Ho2MgTiO6 (space group P21/c, #14) | Boltzmann equation in the hybrid HSE06 | HSE06 BTE fraction of phonon thermal conductivity arising from intermode tunneling at 300 K 11.34 % | max-to-min anisotropy ratio of the phonon thermal conductivity at 300 K from HSE06 BTE calculations 1.10 | κ_L along the lowest-κ_L direction (HSE06, 300 K) 4.21 W/(m·K) | HSE06-BTE average phonon linewidth normalized by frequency at 300 K 2.73 % | orientationally averaged κ_ph at T = 300 K from the BTE with HSE06 force constants 4.48 W/(m·K)
LaNi4Pt (space group Cmmm) | r²SCAN | bulk modulus B_0 158 GPa
ScTiO (10-11) (space group P-3m1, #164) | r²SCAN | WF 3.47 eV
Cd3InAlO6 (space group R3m, #160) | r²SCAN | lattice thermal conductivity along the most conductive direction at 300 K (BTE, r2SCAN) 8.84 W/(m·K)
Ca10(PO4)6Se (space group P-3) | r²SCAN | bulk modulus B_0 89 GPa
AgIn3P2Te2 (space group P-4m2, #115) | r²SCAN | clamped-ion permittivity ε_∞ computed with the r2SCAN functional 10.55
AlV3O6 (space group C2, #5) | r²SCAN+U with the gap of HSE06, with independent particles | extinction coefficient k of the film at 193 nm 0.40 | film n at 193 nm 2.22
Cu2HgSnTe2Se2 (space group C2) | Meep, on r²SCAN+rVV10 | WGP extinction ratio at 365 nm 24.4 dB | WGP transmission T (λ = 365 nm) 67 %
spinel Y2MgTe4 | a fit to the RPA's screening (on r²SCAN's bands) | range-separation parameter of the model dielectric function 1.14 Å⁻¹
Ti5Sn3 (space group P63/mcm, #193) | r²SCAN+rVV10 | magnetic moment per atom 0.00 μB/atom
Y3NiSn2 (space group Pnma, #62) | r²SCAN+rVV10 (remark: the magnetic order is undecided) | largest atomic magnetic moment 0.09 μB | magnetisation μ_0M 0.06 T | absolute spin polarisation at the Fermi level 4 %
ZrCuSiAs-type LaZnAsO | HSE06 | mean atomic volume 19.1 Å³/atom
marcasite-type ruthenium diphosphide | HSE06 | BTE-calculated κ_latt in the direction of easiest heat flow at 300 K (DFT-HSE06) 57.75 W/(m·K) | increase in lattice thermal conductivity on isotopic purification at 300 K (HSE06) 10.4 %
YMoN3 (space group Pna21, #33) | r²SCAN+rVV10 | m*_DOS,e 1.68 m0 | density of states effective mass of holes m_dh 3.96 m0 | minimum CB to CB+1 separation ΔE_min around the CBM 0.00 eV | smallest principal value of the conduction-band effective mass tensor 0.64 m0 | electron effective mass in the heaviest direction 1.76 m0 | magnitude of the exchange splitting of the conduction band edge 0.00 eV
ilmenite AgSbO3 (space group R-3) | HSE06+D3 | computed minimum direct band gap 1.97 eV | computed band gap in the presence of spin-orbit coupling 1.89 eV | ρ_calc 6.84 g cm⁻³ | E_hull (compound itself excluded from the hull) 19 meV atom⁻¹ [observed: optical gap = 2.5 eV (at room temperature, by spectroscopic ellipsometry, on a pressed pellet); AgSbO3 (Fd-3m): optical gap = 2.3 eV (at room temperature, by spectroscopic ellipsometry, on a polished pressed pellet)]
TiO(SO4) (titanyl sulfate) (space group Pna21, #33) | r²SCAN | magnetic moment per atom 0.00 μB/atom